Computed values

| formula | space group | case | method | remark | result | measured |
|---|---|---|---|---|---|---|
| Mg5HgO6 | Cmmm | - | MACE-MPA-0 (machine-learned potential) | - | formation energy -2.29 eV/atom | - |
| ordered CsBaCl1.5Br1.5 | Pmm2, orthorhombic | - | PET-MAD-S 1.6+D3(BJ) (machine-learned potential) | - | volume 44.9 Å³/atom | - |
| ordered HgBr0.5I0.5 | I4mm, tetragonal | biaxially strained by +3% in the (110) plane | PBEsol | - | electron effective mass 0.30 m_e | - |
| HfZrSe4 | P-3m1 | - | PBE+D3(BJ) | - | volume 24.3 Å³/atom | - |
| AgCuSn | P3m1, trigonal | - | r2SCAN+rVV10 | - | calculated band gap 0.00 eV | - |
| HfTiO4 | P21/c | +1% uniaxial strain along [100] | PBEsol | - | calculated band gap 2.19 eV | HfTiO4 (orthorhombic, Pbcn): optical gap 3.42 eV (film, annealed, indirect allowed transition, XPS Hf:Ti 0.38:0.62, optical absorption) |
| 19H-SiC | P3m1 | +2.4% biaxial strain in the (0001) plane, other dimensions held | Vashishta (force field) | - | energy relative to the unstrained cell 18.29 meV/atom; mean in-plane stress, positive in tension 10.94 GPa | - |
| Pb2ZnSn2Te5 | P4mm | - | r2SCAN | - | calculated band gap 0.00 eV | - |
| MnNi | R-3m, rhombohedral | - | MACE-MPA-0 (machine-learned potential) | - | volume 11.4 Å³/atom | MnNi (P4/mmm): volume 11.89 Å³/atom (diffraction) |
| Bi2NiTe4 | - | ultrathin sheet | vdW-DF | - | density of states within about 0.2 eV of the Fermi level 0.718 states/eV per atom | - |
| AlVO4 (aluminum vanadate) | I4_1/a, tetragonal | - | PBEsol | - | lowest optical phonon at the zone centre (negative if imaginary) -118.9 cm⁻¹; mean electronic relative permittivity 5.686; long-wavelength refractive index (mean over directions) 2.385; birefringence (extraordinary less ordinary index) -0.172 | - |
| AlCaHfO6Sr | F-43m, cubic | - | PET-OMat-S (machine-learned potential) | without LO-TO splitting | highest zone-center phonon 800 cm-1 | - |